{"compound": "CsLiO4S", "space_group": "Pnma, no. 62", "method": "BEEF-vdW", "volume per atom [Å^3/atom]": 17, "lab value": "volume 16.25 Å³/atom (diffraction)"}
{"compound": "N2O6Sr", "space_group": "Pa-3, no. 205", "method": "RPBE", "volume per atom [Å^3/atom]": 15, "lab value": "volume 13.29 Å³/atom (173 K, diffraction)"}